Nowotny–Juza lithium zinc arsenide was studied in DFT-r2SCAN, where its density ρ equals 4.75 g/cm³, its formation energy with respect to competing phases equals -123 meV per atom and its cohesive energy of the solid equals 2.60 eV per atom. In experiments on it, the density is 4.58 g/cm³ (zincblende).
Within r2SCAN+rVV10, RbBeP (space group #64) is found to have an E_f of -0.5 eV per atom.
Within DFT-r2SCAN, TiGe2O6 (space group Pmn21) is found to have a volume per atom of 10 Å3/atom.
Sr₃Cu₂O₇ (space group #139) was studied in DFT-r2SCAN, where its density ρ equals 5.68 g/cm³, its cohesive energy of the solid equals 4.57 eV per atom and its density of states at the Fermi level equals 0.37 per eV per atom.
Within r2SCANh, Lu5Ta2Nb3O20 (space group C2/c) is found to have a volume per atom of 12 Å3/atom.
Zr5GeSb3 (space group P63/mcm) (pH: 7) was studied in a Pourbaix diagram (r2SCAN, with tabulated energies of ions and oxides), where its Pourbaix decomposition energy at pH 7 and 0 V equals 2.45 eV per atom, its fraction of atoms, not counting oxygen and hydrogen, that pass into solution or the gas phase at pH 7 and a potential of 0 V equals 0.0 % and its volume of O-bearing solid corrosion products normalized to the volume of material consumed (pH 7, 0 V) equals 1.1.
LuMg2AlTe5 (space group R-3m) was studied in r2SCAN+rVV10, where its net spin moment equals 0.0 Bohr magnetons per atom.
Within r2SCAN, harmonic, Rb₂Sr₂Te₂O₉ (space group #164) is found to have a lowest Γ-point optical phonon frequency (r2SCAN, negative if imaginary) of -113 1/cm, a maximum Γ-point phonon frequency ω_max (r²SCAN, no non-analytic term correction) of 806 1/cm, a lowest r2SCAN vibrational frequency among modes that double the unit cell (negative for an imaginary mode) of -114 1/cm, a max. imag. phonon freq. (r2SCAN, listed as negative, 0 if none) of -114 1/cm and an upper limit of the r2SCAN phonon spectrum of 806 1/cm.
Within DFT-PBE, AgFe₂VO₆ (space group #43) is found to have a density ρ of 3.68 g/cm³, a formation energy with respect to competing phases of 7 meV per atom and a cohesive energy of the solid of 5.13 eV per atom.
Within DFT-PBE, GdBe2 (space group Fd-3m) is found to have a volume per atom of 15 Å3/atom.
Na₂LiSn (space group #166) was studied in DFT-r2SCAN, where its volume per atom equals 24 Å3/atom.
Within r2SCAN+rVV10, Be2AsO2 (space group P3) is found to have a calculated band gap of 1.3 eV.
Within DFT-r2SCAN, Cs₂ZnSiTe₄ (space group #21) is found to have a volume per atom of 36 Å3/atom.
potassium iron trifluoride (space group #65) was studied in a test of r2SCAN+U's magnetic order (no splitting calculated), where its average altermagnetic spin splitting (HSE06) equals 0.000 eV.
IrPb₂ (space group #225) was studied in DFT-r2SCAN, where its G-modulus equals 27 GPa and its Young's modulus E equals 75 GPa.
Within DFT-r2SCAN, KTh₂Se₆ (space group #71) is found to have a net spin moment of 0.0 Bohr magnetons per atom.
Within r2SCAN+rVV10, Bi₈B₂₇O₃₆F₉ (space group #1) (no spin) is found to have an E_f of -2.3 eV per atom.
LaAuAl (space group Pnma) was studied in DFT-PBEsol, where its net spin moment equals 0.0 Bohr magnetons per atom.
Ba₂AgH₅ (space group #123) was studied in DFT-HSE06, where its calculated band gap equals 0.1 eV.
Within DFT-PBE, Ba₂CrO₄ (space group #11) is found to have a maximum on-site magnetic moment of 1.39 μB, a magnetization of 0.00 T and a magnetic energy difference ΔE = E_other − EFM (lowest-energy other order) of -1 meV per magnetic atom.
Within DFT-HSE06, Li2AuBr3 (space group C222) is found to have an E_f of -1.2 eV per atom.
Within DFT-PBE, Li₂NpTe₂ (space group #139) is found to have a density ρ of 7.11 g/cm³, a formation energy with respect to competing phases of 139 meV per atom, a cohesive energy of the solid of 3.39 eV per atom and a density of states at the Fermi level of 0.54 per eV per atom.
Within HSEsol, Tl₄CdCl₆ (space group #229) is found to have a calculated band gap of 3.8 eV.
Within r2SCAN+rVV10, silver gallium telluride (space group #122) is found to have a G-modulus of 17 GPa and a Young's modulus E of 47 GPa.
Within DFT-r2SCAN, WB3P5 (space group R3m) is found to have a net spin moment of 0.0 Bohr magnetons per atom.
Within r2SCAN+rVV10, Sc₃InO₆ (space group #146) is found to have an E_f of -3.4 eV per atom.
Cs2BiCl5 (space group Cmcm) was studied in DFT-HSE06, where its calculated band gap equals 4.0 eV.
Within r2SCAN+U, K₂Tl₂Ni₃Cl₁₀ (space group #12) is found to have a volume per atom of 25 Å3/atom.
Within DFT-HSE06, bismuth telluride chloride (space group #186) is found to have a calculated band gap of 1.8 eV. Experiment gives it a band gap of 0.77 eV (an absorption edge that doping may raise slightly, at 5 K, by infrared transmission, on thin flakes).
Within DFT-PBE, BaMgGe (space group #129) is found to have a volume per atom of 29 Å3/atom. Measurements on it find a volume of 28.42 Å³/atom (diffraction).
Tl2PbO2 (space group Cmcm) was studied in r2SCAN+rVV10, where its compression modulus equals 27 GPa.
TaO2F (space group P4/mmm) was studied in r2SCAN+rVV10, where its density ρ equals 6.41 g/cm³, its formation energy with respect to competing phases equals 146 meV per atom and its cohesive energy of the solid equals 6.86 eV per atom.